DFT results

| formula | space group | case | functional | remark | result | expt. |
|---|---|---|---|---|---|---|
| Ba5 Fe2 O10 Sb1 | I4/mmm | - | r2SCAN meta-GGA | - | largest spin moment on one atom 3.830 μB | - |
| CoF2 | P42/mnm | on the lattice of MnF2 | PBEsol+U | - | largest spin moment on one atom 2.747 μB | unstrained CoF2 (rutile, P42/mnm): ordered moment = 2.57 μB (powder, for Co, neutron diffraction) |
| rhombohedral BiFeO<sub>3</sub> | - | - | r2SCAN meta-GGA | - | largest spin moment on one atom 3.747 μB | ordered moment = 3.9 μB (for Fe, give or take 0.2, including the spin that spreads onto neighbouring oxygen, at 5 K, by inelastic neutron scattering, on a single crystal) |
| Ba3TiV2O9 | P-3m1 | - | PBE+U | - | largest spin moment on one atom 2.230 μB | - |
| As2 Cr1 K1 O7 | C2 | ε<sub>biax</sub> = -4.5% in the (001) plane | GGA-PBEsol | doubtful: the cells may differ in a second way, such as a distortion that only some of them made, so their differences needn't come from the stated change | largest spin moment on one atom 2.748 μB; energy relative to the unstrained cell 14.04 meV/atom; mean in-plane stress, positive in tension -3.213 GPa | - |
| Co2 F3 O9 V4 | C2 | - | r2SCAN meta-GGA | - | largest spin moment on one atom 2.620 μB | - |
| Ba2 In2 Mn1 O6 | I4/mmm | - | GGA-PBE | - | largest spin moment on one atom 3.708 μB | - |
| Eu3 Ge16 Ir4 | I4/mmm | - | PBE+U | - | largest spin moment on one atom 6.740 μB | - |
| HfVO4 | Pmc21 | +1% uniaxial strain along [001] | HSE03 | - | largest spin moment on one atom 1.034 μB | - |
| O6 Pb2 Ta1 Ti1 | P4/mmm | uniaxially strained by +1.6% along [110] | SCAN | doubtful | largest spin moment on one atom 0.524 μB | - |
| C2 Li2 Mn1 O6 | P2<sub>1</sub>/c | - | r2SCAN meta-GGA | - | largest spin moment on one atom 4.570 μB | - |
| Li1 Mn1 Sb2 | P4/nmm | - | GGA-PBEsol | - | largest spin moment on one atom 3.209 μB | - |
| Co1 F11 Na1 Zr2 | C2/m | - | PBE+U | - | largest spin moment on one atom 2.715 μB | - |
| Fe1 La2 O6 Ti1 | P4/mmm | pressure: 5 GPa | GGA-PBE | doubtful | largest spin moment on one atom 1.440 μB | - |
| Ba1 Fe1 O4 Rh1 | Pmmn | - | r2SCAN meta-GGA | - | largest spin moment on one atom 4.090 μB | - |
| Al2 La3 O9 Ti1 | P4/mmm | - | vdW-DF | doubtful | largest spin moment on one atom 0.506 μB | - |